Calculated properties

KC (Immm, no. 71), (100)-oriented surface, 11.7 Å film; PBE+D3; ionization potential 3.83 eV
In$_{3}$Se$_{2}$S (Cm, no. 8), two-dimensional (2D) nanosheet, 2 layers; PBE+D3(BJ) (remark: doubtful); ionization potential 5.66 eV
silicon dioxide, (001) slab, about 9 Å thick, with Se for the outermost O; DFT-r2SCAN; ionization potential 6.77 eV
InGaSe2 (Cm), sheet, 1 layer; HSE06@PBE (remark: doubtful); ionization potential 6.32 eV
ScSbSe$_{2}$Te (R3m, no. 160), two-dimensional (2D) nanosheet, 1 layer; PBE+D3(BJ) (remark: doubtful); ionization potential 5.13 eV
HfNbNO3 (P21), (100) surface, 14.9 Å film; PBE0@PBE; ionization potential 8.23 eV
cadmium(II) chloride (P-4m2, no. 115), two-dimensional (2D) nanosheet, 1 layer; r²SCAN+rVV10; ionization potential 8.30 eV
MoSTe, neutral Mo vacancy in a sheet, under +1% of biaxial strain in its plane, 36-atom cell; DFT-HSE06 (remark: doubtful); ionization potential 4.78 eV
YScInN$_{3}$, (010) slab, about 7 Å thick (on the ordered crystal's own axes); DFT-PBE; ionization potential 3.88 eV
B4 zinc(II) oxide, (10-10)-oriented surface, 14.2 Å film; DFT-PBE; ionization potential 5.82 eV [observed: ionisation energy = 8 eV ((10-10) face)]
ilmenite cadmium metastannate (R-3, no. 148), (0001)-oriented surface, 10.0 Å film; DFT-PBEsol; ionization potential 6.45 eV
RbCuTe (P4/nmm, no. 129), (100)-oriented surface, 7.1 Å film; DFT-PBE; ionization potential 3.01 eV